DFT results

Crystal; Symmetry; Case; Theory; Theoretical E_g [eV]; observed
paraelectric NbLiO3; R-3c, #167; -; PBE0@PBE; 5.12; NbLiO3 (R3c): optical gap = 3.68 eV (direct, stoichiometric composition)
NbHf2TiSi8; Pmm2, #25; -; PBE; 0.00; -
ordered In0.75Al0.25N; Pm, #6; -1.5% uniaxial strain along [010]; HSE06@PBE; 1.19; -
PbTlI3; Pm-3m, #221; -; WC; 1.26; PbTlI3 (Cmcm): band gap = 2.17 eV (single crystal, UV-vis-IR absorption spectroscopy)
ordered Hf0.25Zr0.75O2; Amm2, #38; +2.25% uniaxial strain along [010]; HSE06@PBE; 6.05; -
willemite-II Si3N4; I-43d; -1% biaxial strain in the (001) plane; PBE0@PBE; 6.21; unstrained Si3N4 (amorphous): band gap = 5.0 eV (stoichiometric)
SnSiGe2; P-4m2; -; HSEsol; 0.36; -
frankdicksonite (BaF2); -; -; GW (G0W0 from PBE); 9.46; band gap = 10.6 eV